{"formula": "S", "sg": "P42/mnm", "case": "at 4 GPa", "xc": "r2SCAN+D3(BJ)", "lattice constant a [Å]": 5.256, "lattice constant c [Å]": 2.897, "density [g/cm³]": 2.661, "mean distance to the nearest neighbour [Å]": 1.872, "shortest distance from S to another atom [Å]": 1.872, "expt.": "S (α, Fddd) at ambient pressure: density 2.06 g/cm³"}
{"formula": "MnPd2Sn", "sg": "Fm-3m", "xc": "DFT-r2SCAN", "lattice constant a [Å]": 6.396, "density [g/cm³]": 9.812, "mean distance to the nearest neighbour [Å]": 2.769, "expt.": "a = 6.38 Å (L21, 298 K)"}
{"formula": "Hf4SSe9Zr", "sg": "Cm", "xc": "HSE06+D3", "lattice constant a [Å]": 32.30, "lattice constant b [Å]": 3.737, "lattice constant c [Å]": 6.305, "density [g/cm³]": 6.755, "mean distance to the nearest neighbour [Å]": 2.633, "β of the conventional cell [°]": 90.16}
{"formula": "Cr4AlGa", "sg": "P4/nmm", "xc": "DFT-r2SCAN", "remark": "doubtful: the cells may be in different spin or electronic states, so their differences needn't come from the stated change", "lattice constant a [Å]": 2.939, "lattice constant c [Å]": 17.09, "density [g/cm³]": 6.857, "mean distance to the nearest neighbour [Å]": 2.444}
{"formula": "CoHf4", "sg": "Ibam", "xc": "DFT-PBEsol", "lattice constant a [Å]": 5.823, "lattice constant b [Å]": 12.85, "lattice constant c [Å]": 5.170, "density [g/cm³]": 13.27, "mean distance to the nearest neighbour [Å]": 2.649}
{"formula": "Ge2TiW5", "sg": "P-4m2", "case": "at a pressure of 12 GPa", "xc": "DFT-r2SCAN", "lattice constant a [Å]": 4.925, "lattice constant c [Å]": 4.829, "density [g/cm³]": 15.77, "mean distance to the nearest neighbour [Å]": 2.505, "mean distance from the W site to its first shell of neighbours [Å]": 2.827}
{"formula": "AlNbRu2", "sg": "P4/mmm", "xc": "DFT-r2SCAN", "lattice constant a [Å]": 3.101, "lattice constant c [Å]": 6.070, "density [g/cm³]": 9.162, "mean distance to the nearest neighbour [Å]": 2.658, "shortest distance from Al to its first shell of neighbours [Å]": 2.649, "longest distance from Al to its first shell of neighbours [Å]": 2.649}
{"formula": "C6H10Cl4N4Pt", "sg": "P-1", "case": "at 3 GPa", "xc": "HSE06+D3", "lattice constant a [Å]": 6.787, "lattice constant b [Å]": 6.691, "lattice constant c [Å]": 7.002, "density [g/cm³]": 2.885, "mean distance to the nearest neighbour [Å]": 1.267, "shortest distance from Pt to its first shell of neighbours [Å]": 2.287, "expt.": "C6H10Cl4N4Pt (P-1): a = 7.022 Å (293 K, powder X-ray diffraction, on the paper's own axes)"}
{"formula": "Co5IrTaTi", "sg": "Pmm2", "xc": "DFT-r2SCAN", "lattice constant a [Å]": 3.633, "lattice constant b [Å]": 3.636, "lattice constant c [Å]": 7.252, "density [g/cm³]": 12.41, "mean distance to the nearest neighbour [Å]": 2.531}
{"formula": "AuS3SnY", "sg": "Cmcm", "xc": "DFT-r2SCAN", "lattice constant a [Å]": 4.048, "lattice constant b [Å]": 14.15, "lattice constant c [Å]": 10.20, "density [g/cm³]": 5.691, "mean distance to the nearest neighbour [Å]": 2.519, "shortest distance from Au to its first shell of neighbours [Å]": 2.330}
{"formula": "Al2Co3Cu", "sg": "P3m1", "case": "at a pressure of 4.5 GPa", "xc": "DFT-PBEsol", "lattice constant a [Å]": 2.580, "lattice constant c [Å]": 11.81, "density [g/cm³]": 7.175, "mean distance to the nearest neighbour [Å]": 2.436}
{"formula": "Nb2RuIrO8", "sg": "Imm2", "case": "+1.5% biaxial strain in the (001) plane", "xc": "DFT-r2SCAN", "lattice constant a [Å]": 6.889, "lattice constant b [Å]": 6.898, "lattice constant c [Å]": 5.792, "density [g/cm³]": 7.325, "mean distance to the nearest neighbour [Å]": 1.981, "shortest distance from Nb to its first shell of neighbours [Å]": 1.921}
{"formula": "CuGa2Ir4Mn", "sg": "P4/mmm", "xc": "DFT-r2SCAN", "lattice constant a [Å]": 4.259, "lattice constant c [Å]": 5.995, "density [g/cm³]": 15.68, "mean distance to the nearest neighbour [Å]": 2.599}
{"formula": "Pb4S3Se2Sn", "sg": "I4/mmm", "case": "-2% uniaxial deformation along [110]", "xc": "DFT-HSE06", "lattice constant a [Å]": 4.221, "lattice constant c [Å]": 30.17, "density [g/cm³]": 7.426, "mean distance to the nearest neighbour [Å]": 2.944, "shortest distance from Sn to its first shell of neighbours [Å]": 2.951, "longest distance from Sn to its first shell of neighbours [Å]": 3.017}
{"formula": "BaLa2O2", "sg": "I4/mmm", "case": "under biaxial strain of +1% in the (110) plane", "xc": "DFT-r2SCAN", "lattice constant a [Å]": 4.199, "lattice constant c [Å]": 20.03, "density [g/cm³]": 4.206, "mean distance to the nearest neighbour [Å]": 2.751, "shortest distance from Ba to its first shell of neighbours [Å]": 4.199, "longest distance from Ba to its first shell of neighbours [Å]": 4.199}
{"formula": "BiNbO4", "sg": "Cmc21", "case": "-2% uniaxial strain along [010]", "xc": "DFT-r2SCAN", "lattice constant a [Å]": 3.927, "lattice constant b [Å]": 14.79, "lattice constant c [Å]": 5.648, "density [g/cm³]": 7.408, "mean distance to the nearest neighbour [Å]": 2.009, "shortest distance from Nb to its first shell of neighbours [Å]": 1.851, "expt.": "unstrained BiNbO4 (phase not stated): density 7.297 g/cm³ (from XRD lattice parameters)"}
{"formula": "CS2", "sg": "P42/mnm", "case": "under biaxial strain of +0.75% in the (001) plane", "xc": "HSE06+D3", "lattice constant a [Å]": 5.481, "lattice constant c [Å]": 6.232, "density [g/cm³]": 1.351, "mean distance to the nearest neighbour [Å]": 1.542, "shortest distance from C to its first shell of neighbours [Å]": 1.542, "longest distance from C to its first shell of neighbours [Å]": 1.542, "expt.": "unstrained CS2 (Cmce): density 1.554 g/cm³"}
{"formula": "LiMoOP", "sg": "Pmma", "case": "under biaxial strain of +1.2% in the (100) plane", "xc": "DFT-r2SCAN", "lattice constant a [Å]": 5.820, "lattice constant b [Å]": 3.143, "lattice constant c [Å]": 6.359, "density [g/cm³]": 4.279, "mean distance to the nearest neighbour [Å]": 2.069, "shortest distance from P to its first shell of neighbours [Å]": 2.516}
{"formula": "Co2Pt", "sg": "Cmcm", "xc": "DFT-PBEsol", "lattice constant a [Å]": 7.854, "lattice constant b [Å]": 4.454, "lattice constant c [Å]": 4.146, "density [g/cm³]": 14.33, "mean distance to the nearest neighbour [Å]": 2.518, "shortest distance from Co to its first shell of neighbours [Å]": 2.503}
{"formula": "Mg4SSe2Te", "sg": "Pmm2", "case": "at a pressure of 2 GPa", "xc": "DFT-PBEsol", "lattice constant a [Å]": 4.187, "lattice constant b [Å]": 8.437, "lattice constant c [Å]": 5.821, "density [g/cm³]": 3.349, "mean distance to the nearest neighbour [Å]": 2.508}
{"formula": "Hg5ZnSTe5", "sg": "P3m1", "xc": "DFT-r2SCAN", "lattice constant a [Å]": 4.511, "lattice constant c [Å]": 22.27, "density [g/cm³]": 7.354, "mean distance to the nearest neighbour [Å]": 2.728}
{"formula": "eta-AuSn4", "sg": "Ccce", "xc": "DFT-PBEsol", "lattice constant a [Å]": 6.490, "lattice constant b [Å]": 11.76, "lattice constant c [Å]": 6.523, "density [g/cm³]": 8.959, "mean distance to the nearest neighbour [Å]": 2.861, "expt.": "a = 6.516 Å (298 K, Bond X-ray diffractometry, on the paper's own axes); AuSn4 (η, PtSn4 type, Aea2): density 9.2 g/cm³"}
{"formula": "Co3Ga4Pt", "sg": "R3", "case": "spin-polarized, FM", "xc": "DFT-r2SCAN", "lattice constant a [Å]": 6.660, "lattice constant c [Å]": 8.152, "density [g/cm³]": 10.35, "mean distance to the nearest neighbour [Å]": 2.406}
{"formula": "BaB2O4", "sg": "R3c", "case": "-1% uniaxial strain along [0001]", "xc": "DFT-r2SCAN", "lattice constant a [Å]": 12.59, "lattice constant c [Å]": 12.58, "density [g/cm³]": 3.861, "mean distance to the nearest neighbour [Å]": 1.529, "shortest distance from O to its first shell of neighbours [Å]": 1.318, "longest distance from O to its first shell of neighbours [Å]": 1.415, "expt.": "unstrained BaB2O4 (R3c): a = 12.531, c = 12.721 Å (293 K, diffraction), density 3.74 g/cm³"}
{"formula": "As2Si2TaV", "sg": "P4mm", "xc": "DFT-r2SCAN", "lattice constant a [Å]": 3.446, "lattice constant c [Å]": 7.668, "density [g/cm³]": 7.985, "mean distance to the nearest neighbour [Å]": 2.559, "shortest distance from V to its first shell of neighbours [Å]": 2.544, "longest distance from V to its first shell of neighbours [Å]": 2.695}
{"formula": "C4H12Br4FeP", "sg": "F-43m", "case": "at 0.5 GPa", "xc": "r2SCAN+D3(BJ)", "lattice constant a [Å]": 10.81, "density [g/cm³]": 2.452, "mean distance to the nearest neighbour [Å]": 1.405, "shortest distance from Fe to its first shell of neighbours [Å]": 2.339, "longest distance from Fe to its first shell of neighbours [Å]": 2.339, "change in volume [%]": -5.016}
{"formula": "SrMgYTaO6", "sg": "F-43m", "xc": "DFT-HSE06", "lattice constant a [Å]": 7.873, "density [g/cm³]": 6.503, "mean distance to the nearest neighbour [Å]": 2.122}
{"formula": "MgO6RhZn2", "sg": "R3", "case": "at a pressure of 5 GPa", "xc": "DFT-r2SCAN", "lattice constant a [Å]": 5.093, "lattice constant c [Å]": 13.39, "density [g/cm³]": 5.862, "mean distance to the nearest neighbour [Å]": 1.939, "mean distance from the Rh site to its 6 nearest neighbours [Å]": 1.926}
{"formula": "Br2CaPbSe2Tl2", "sg": "R3m", "xc": "r2SCAN+rVV10", "lattice constant a [Å]": 4.286, "lattice constant c [Å]": 47.85, "density [g/cm³]": 6.372, "mean distance to the nearest neighbour [Å]": 3.024, "shortest distance from Pb to its first shell of neighbours [Å]": 2.992, "longest distance from Pb to its first shell of neighbours [Å]": 3.131}
{"formula": "Al3Pt2", "sg": "P-3m1", "case": "-1% uniaxial deformation along [11-20]", "xc": "DFT-r2SCAN", "lattice constant a [Å]": 4.211, "lattice constant c [Å]": 5.197, "density [g/cm³]": 9.868, "mean distance to the nearest neighbour [Å]": 2.509, "shortest distance from Pt to its first shell of neighbours [Å]": 2.495, "longest distance from Pt to its first shell of neighbours [Å]": 2.994, "expt.": "unstrained Al3Pt2 (Ni2Al3 type, P-3m1): a = 4.208, c = 5.172 Å; unstrained Al3Pt2 (phase not stated): density 9.862 g/cm³ (phase stable below 1794 K, X-ray)"}
{"formula": "Al3Zr2", "sg": "Fdd2", "case": "under biaxial strain of -2% in the (001) plane", "xc": "DFT-r2SCAN", "lattice constant a [Å]": 9.393, "lattice constant b [Å]": 13.66, "lattice constant c [Å]": 5.633, "density [g/cm³]": 4.840, "mean distance to the nearest neighbour [Å]": 2.702, "shortest distance from Al to its first shell of neighbours [Å]": 2.609, "expt.": "Al3Zr2 (Fdd2): a = 9.601, b = 13.91, c = 5.578 Å (on the paper's own axes); unstrained Al3Zr2 (Fdd2): density 4.7 g/cm³ (X-ray density)"}
{"formula": "51R-SiC", "sg": "R3m", "case": "+2.4% uniaxial strain along [0001]", "xc": "DFT-r2SCAN", "lattice constant a [Å]": 3.073, "lattice constant c [Å]": 131.5, "density [g/cm³]": 3.159, "mean distance to the nearest neighbour [Å]": 1.890, "shortest distance from Si to its first shell of neighbours [Å]": 1.889, "longest distance from Si to its first shell of neighbours [Å]": 1.930, "expt.": "unstrained SiC (51R, R3m): a = 3.073, c = 128.18 Å, density 3.218 g/cm³ (300 K)"}